Formula  Symmetry  Case  Theory  Result  observed
tetragonal CrCuTe2  P-4m2, no. 115  -  SevenNet-0 (machine-learned potential)  modulus of rigidity (Hill average) 11.09 GPa; E_VRH 30.80 GPa; c11 62.00 GPa; c12 31.15 GPa; c13 42.30 GPa; c33 60.53 GPa  -
In2As2AlP5  R3m  -  GFN1-xTB (tight binding)  modulus of rigidity (Hill average) 17.24 GPa; E_VRH 46.25 GPa; c11 107.8 GPa; c12 84.19 GPa; c13 11.28 GPa; c33 61.26 GPa  -
CdS  F-43m  on the lattice of CdSe  PET-OMAD-S (machine-learned potential)  modulus of rigidity (Hill average) 18.62 GPa; E_VRH 46.91 GPa; c11 48.51 GPa; c12 24.58 GPa; c44 25.04 GPa; Voigt-Reuss-Hill Poisson ratio ν_VRH 0.260  unstrained CdS (P63mc): Young's modulus 45 GPa; unstrained CdS (hexagonal, P63mc): shear modulus 15 GPa (293 K, polycrystal average from single-crystal data), Poisson's ratio 0.38 (polycrystal, 293 K)
trigonal Pd2Co5Mn  P3m1, no. 156  -  MACE-MPA-0 (machine-learned potential)  modulus of rigidity (Hill average) 62.08 GPa; E_VRH 164.5 GPa; c11 250.2 GPa; c12 115.5 GPa; c13 95.71 GPa; c33 294.5 GPa  -
cubic ScNaCs2F6  Fm-3m, no. 225  -  CHGNet 0.3.0 (machine-learned potential)  modulus of rigidity (Hill average) 12.24 GPa; E_VRH 32.12 GPa; c11 38.43 GPa; c12 23.52 GPa; c44 17.07 GPa; Voigt-Reuss-Hill Poisson ratio ν_VRH 0.312  -
trigonal ordered Al0.5Ga0.5P  P3m1, no. 156  -  GFN1-xTB (tight binding)  modulus of rigidity (Hill average) 37.84 GPa; E_VRH 95.91 GPa; c11 123.9 GPa; c12 47.25 GPa; c13 32.68 GPa; c33 145.4 GPa  -
trigonal GaScCu2O4  P-3m1, no. 164  -  DFT-PBEsol  modulus of rigidity (Hill average) 50.15 GPa; E_VRH 135.7 GPa; c11 215.7 GPa; c12 80.70 GPa; c13 109.0 GPa  -
diamond cubic Si  Fd-3m  -  DFT-PBEsol  modulus of rigidity (Hill average) 61.59 GPa; E_VRH 151.6 GPa; ΔE (vs. Cmcm phase) -93.40 meV per atom; Voigt-Reuss-Hill Poisson ratio ν_VRH 0.231; HV (empirical estimate) 9.301 GPa  shear modulus 65.97 GPa (298 K), Young's modulus 161 GPa (polycrystal), Poisson's ratio 0.28 (cubic), Vickers hardness 12 GPa
rhombohedral GeSe  R3m, no. 160  -  DFT (LDA)  modulus of rigidity (Hill average) 37.93 GPa; E_VRH 92.27 GPa; c11 126.2 GPa; c12 26.57 GPa; c13 34.00 GPa; c33 65.40 GPa  -
BaCaZr2O6  Fm-3m  -  SevenNet-0 (machine-learned potential)  modulus of rigidity (Hill average) 86.68 GPa; E_VRH 219.3 GPa; c11 303.4 GPa; c12 81.76 GPa; c44 73.48 GPa; Voigt-Reuss-Hill Poisson ratio ν_VRH 0.265  -
Cd4HgTe5  Imm2  -  PET-OMat-S (machine-learned potential)  modulus of rigidity (Hill average) 12.69 GPa; E_VRH 33.84 GPa  -
monoclinic Zn4ZrSrSb4  P2/m, no. 10  -  PET-OMat-S (machine-learned potential)  modulus of rigidity (Hill average) 13.22 GPa; E_VRH 36.44 GPa; Voigt-Reuss-Hill Poisson ratio ν_VRH 0.378; longitudinal sound velocity vl (polycrystalline) 3.342 km s⁻¹; aggregate shear-wave velocity VS 1.480 km s⁻¹; Debye temperature from elastic constants 168.9 K  -